Formula  Symmetry  System  Method  Remark  Result  lab value
PtAl$_2$  I4/mmm, #139  -1% biaxial strain in the (001) plane  PET-OMat-S (machine-learned potential)  -  lowest zone-centre optic mode frequency (negative when imaginary) 157.0 cm-1  -
InLiO  P4/mmm, #123  -  SevenNet-l3i5 (machine-learned potential)  -  stiffness matrix element C44 37.45 GPa; isotropic Poisson ratio (VRH) 0.247; speed of sound (longitudinal, polycrystalline) 5.212 km/s; polycrystalline transverse sound velocity 3.019 km/s; θ$_D$^el 419.4 K  -
cubic SrF2  Fm-3m  -  MACE-MPA-0 (machine-learned potential)  -  V/N 17 Å³ per atom  volume = 16.26 Å³/atom (diffraction)
TaW$_2$Mo$_2$C$_5$  P3m1, #156  P3m1 order with 20% unlike pairs  r²SCAN  -  DOS within ~0.4 eV of E$_F$ 0.275 states/eV per atom  -
CsCl-type GdCd  -  -  PBE  -  magnetic moment per atom 3.8 μB per atom  -
HfS$_2$  Fd$\bar{3}$m, #227  -1% biaxial strain in the (111) plane  PBE0@PBE  -  calculated band gap 2.1 eV  unstrained HfS2 (CdI2-type layered hexagonal, P-3m1): band gap = 2.01 eV (single crystal, 300 K, optical absorption)
SrSc$_2$PbO$_6$  P4/mmm, #123  -  PBE  -  DOS within ~0.2 eV of E$_F$ 0.978 states/eV per atom  -
CoV$_2$RuO$_6$  R3, #146  +2% biaxial strain in the (0001) plane, other dimensions held  r²SCAN  doubtful  DOS within ~0.2 eV of E$_F$ 0.494 states/eV per atom; spin polarization near the Fermi level 100 %; max. atomic spin moment m$_s$ 2.567 μ_B; E$_{strain}$ 10.08 meV/atom; ⟨σ$_∥$⟩ (tension positive) 8.182 GPa  -